1. buetschliite (CaK2C2O6), (10-10) plane strained biaxially by -3%, remaining dimensions unchanged: PBE0@PBE calculated bandgap energy 7.49 eV
2. HfGeO4 [Cmmm]: SevenNet-0 (machine-learned potential) bulk modulus 207 GPa [experiment: HfGeO4 (I41/a): bulk modulus 242 GPa]
3. cubic perovskite ZrSrO3: HSE06@PBE calculated lowest direct band-gap energy E_dir 5.540 eV
4. zinc-blende InAs, +1.2% biaxial strain parallel to (111): PBEsol+D3(BJ) (remark: without LO-TO splitting) maximum zone-center phonon frequency (no LO-TO splitting) 221 cm⁻¹ [experiment: unstrained InAs (F-43m): highest zone-centre phonon 214.8 cm⁻¹]
5. Ti3ZrO8 [Cm, No. 8]: GGA-PBEsol minimum distance from Ti to its nearest neighbors 1.887 Å, d_max from Ti to its first coordination shell 2.067 Å
6. Zn4S3O [P3m1], -1% biaxial strain in the (0001) plane: GGA-PBEsol strain energy per atom 2.135 meV per atom, mean in-plane stress (negative in compression) -1.581 GPa
7. Fe2YSi2 [I4/mmm, No. 139]: DFT-LDA D(E) averaged from about 0.2 eV below to about 0.2 eV above E_F 0.917 states/eV per atom
8. Sn4S7Te [R3m, No. 160], (0001) plane strained biaxially by +2%, remaining dimensions unchanged: HSE06 hybrid DFT calculated lowest direct band-gap energy E_dir 1.059 eV
9. Li4Mg2PbSn [R-3m], +1.5% uniaxial strain along [0001]: MACE-MPA-0 (machine-learned potential) atomic volume 19.5 Å³/atom
10. NbLi2AsO6 [R3, No. 146]: GW (G₀W₀@PBE) calculated bandgap energy 4.77 eV
11. In2AlScO6 [R3, No. 146], +1.2% biaxial strain parallel to (10-10): PET-OMAD-S (machine-learned potential) strain energy per atom 2.918 meV per atom, mean in-plane stress (negative in compression) 3.414 GPa
12. TiVMoN3 [P3m1], at 6 GPa: GGA-PBEsol atomic volume 9.0 Å³/atom
13. AlCuO2 [P3m1, No. 156]: MACE-MPA-0 (machine-learned potential) bulk modulus 91 GPa [experiment: AlCuO2 (R-3m): bulk modulus 200 GPa (high-pressure X-ray diffraction)]
14. TiZr2C [P63/mmc, No. 194], -0.8% biaxial strain parallel to (0001): PET-OMat-S (machine-learned potential) strain energy per atom 1.909 meV per atom, mean in-plane stress (negative in compression) -2.210 GPa
15. Ti2LaKO6 [Amm2, No. 38], +1% uniaxial deformation along [001]: MACE-MPA-0+D3(BJ) (machine-learned potential) atomic volume 12.0 Å³/atom
16. rhombohedral perovskite AlBiO3: PBE+D3(BJ) static k value 54.7 [experiment: static permittivity 94.2 (rhombohedral, ceramic, 298 K)]
17. TaSnSe4 [P-6m2]: rVV10 D(E) averaged from about 0.2 eV below to about 0.2 eV above E_F 0.609 states/eV per atom
18. β-Ge3N4 [P63/m]: GGA-PBE Debye temperature derived from elastic moduli 560.0 K
19. InGaO3 [R3c]: LDA (VWN) calculated lowest direct band-gap energy E_dir 1.760 eV [experiment: InGaO3 (β-Ga2O3 type, C2/m): band gap 3.3 eV (approximate)]
20. InScAl2N4 [P3m1]: GGA-PBE m_e* 0.28 m₀
21. SnSi3CGe3 [Amm2], -1% uniaxial strain along [010]: GGA-PBE D(E) averaged from about 0.2 eV below to about 0.2 eV above E_F 0.252 states/eV per atom, strain energy per atom 0.448 meV per atom, σ (uniaxial, tension positive) -0.858 GPa
22. Cs2PbSnBr6 [P4/mmm], +3.6% uniaxial strain along [100]: GGA-PBE c 11.85 Å, density 4.099 g cm⁻³, average nearest-neighbor distance ⟨d_NN⟩ 3.216 Å, minimum distance from Sn to its nearest neighbors 2.924 Å, d_max from Sn to its first coordination shell 3.086 Å, avg. transverse strain ε_T -0.472 %
23. Ba2ZrTiO6 [P4mm], -1.2% biaxial strain in the (001) plane: GGA-PBE calculated bandgap energy 1.82 eV [experiment: unstrained Ba2ZrTiO6 (alloy, Pm-3m): band gap 3.3 eV (diffuse reflectance)]
24. PdTe2 [P-3m1, No. 164], at 6 gigapascals: SCAN atomic volume 22.3 Å³/atom [experiment: PdTe2 (P-3m1) at ambient pressure: volume 23.90 Å³/atom (113 K, diffraction)]
25. NiNb2Ti5Si8 [Pm, No. 6], +1% biaxial strain parallel to (001): PET-OMat-S (machine-learned potential) strain energy per atom 2.241 meV per atom, mean in-plane stress (negative in compression) 2.362 GPa
26. Ag2Au2NaP4 [P-3m1, No. 164]: DFT-LDA D(E) averaged from about 0.2 eV below to about 0.2 eV above E_F 0.403 states/eV per atom
27. MnLa4O7 [P63mc, No. 186]: PBE+U net magnetic moment μ 0.00 μ_B/atom
28. GaAlIn3Sb5 [Cm, No. 8]: PBE+D4 (remark: doubtful: it includes the strain energy of another functional's geometry) ΔE_f -0.04 eV/atom
29. SnCuO2 [Cm]: optB88-vdW+U total DOS at the Fermi energy 0.272 states/eV per atom
30. ZrHfSrBaO6 [R-3m, No. 166], +2% axial strain along [1-100] at fixed cross-section: GGA-PBEsol (remark: doubtful) harmonic mean of the directional hole effective masses 1.204 m₀
31. HfWO4 [P21/c], +1% uniaxial strain along [010], other dimensions held: GGA-PBE D(E) averaged from about 0.4 eV below to about 0.4 eV above E_F 0.600 states/eV per atom, strain energy per atom 1.077 meV per atom, σ (uniaxial, tension positive) 2.919 GPa
32. Al2CuPt [P4mm, No. 99]: PET-OMat-S (machine-learned potential) Hill shear modulus 29.22 GPa, isotropic Young's modulus in the Voigt–Reuss–Hill (VRH) scheme 81.35 GPa, elastic stiffness coefficient c11 206.2 GPa, elastic stiffness coefficient c12 72.97 GPa, elastic stiffness coefficient c13 102.3 GPa, elastic stiffness coefficient c33 165.7 GPa